Compound  Symmetry  System  Functional  Remark  Result  experiment
tetragonal Ca1 Pd2 Si2  I4/mmm  in the EuPd2Si2 lattice  PBEsol  -  mean NN distance 2.576 Å; mean distance between the calcium site and the 16 closest atoms 3.211 Å  -
delta-LiV2O5  -  -  r2SCAN  doubtful: it includes the strain energy of another functional's geometry  heat of formation -2.5 eV per atom  -
β-cobalt aluminide  -  at 20 gigapascals  LDA  -  average DOS within approximately ±0.2 eV of the Fermi level 0.338 states/eV per atom; Fermi-surface average of v_F 3.740 10⁵ m/s  -
monoclinic ordered InGa0.5Al0.5O3  Cm  -2% (001) biaxial strain  MACE-MPA-0+D3(BJ) (machine-learned potential)  -  mean atomic volume 11 Å^3/atom  -
monoclinic Ge4 Ni3 Pt1  Pm  +1.5% (001) biaxial strain  PET-OMat-S (machine-learned potential)  -  strain energy E_s 3.462 meV per atom; mean in-plane stress σ_∥ (positive = tensile) 2.513 GPa  -
Ge5Si2C  P3m1  -  LDA  -  average DOS within approximately ±0.2 eV of the Fermi level 0.079 states/eV per atom  -
trigonal Mo1 Se1 Te1  P-3m1  -2.4% (0001) biaxial strain  PBE0@PBE  -  calculated VBM–CBM gap 1.6 eV  -
monoclinic ordered SnGe0.5Si1.5N4  Pm  +2.25% (001) biaxial strain  revPBE+D3(BJ)  -  reciprocal of the direction-averaged inverse hole effective mass 1.966 m₀  -
tetragonal zircon BVO  -  -  PBEsol  without LO-TO splitting  highest optical phonon frequency at Γ 862 cm-1  highest zone-centre phonon = 858 cm⁻¹ (Raman)
tetragonal Al1 Na1 Si1  P4/nmm  +0.75% (001) biaxial strain  LDA  -  calculated VBM–CBM gap 0.0 eV  unstrained Al1 Na1 Si1 (P4/nmm): band gap = 0 eV (a metal, no gap)
trigonal K4 O6 Sb1 Ta1  P3  -1.5% strain applied along the [0001] axis  r2SCAN  -  strain energy E_s 1.630 meV per atom; σ_uniaxial (tensile > 0) -2.076 GPa  -
orthorhombic Eu1 Sr1  Cmmm  -  PBEsol  -  average DOS within approximately ±0.4 eV of the Fermi level 2.192 states/eV per atom; VRH shear modulus G 8.44 GPa; isotropic Young's modulus in the Voigt–Reuss–Hill (VRH) scheme 21.05 GPa; highest spin magnetic moment among all atomic sites 7.114 μ_B  -
orthorhombic H2 Nb1 Sc1  Pmmm  +2.4% strain applied along the [100] axis  MACE-MPA-0 (machine-learned potential)  without LO-TO splitting  highest optical phonon frequency at Γ 1349 cm-1  -
cubic O4 Si1 W1  F-43m  -  PBEsol  -  mean atomic volume 22 Å^3/atom  -
Hg2Zn2SeTe3  R3m  -  PET-OMAD-S (machine-learned potential)  -  mean atomic volume 30 Å^3/atom  -
MgZnSn2O6  R3  +2.4% biaxial strain in the (0001) plane  PBEsol  -  calculated smallest valence-to-conduction band gap at the same k-point 1.801 eV  -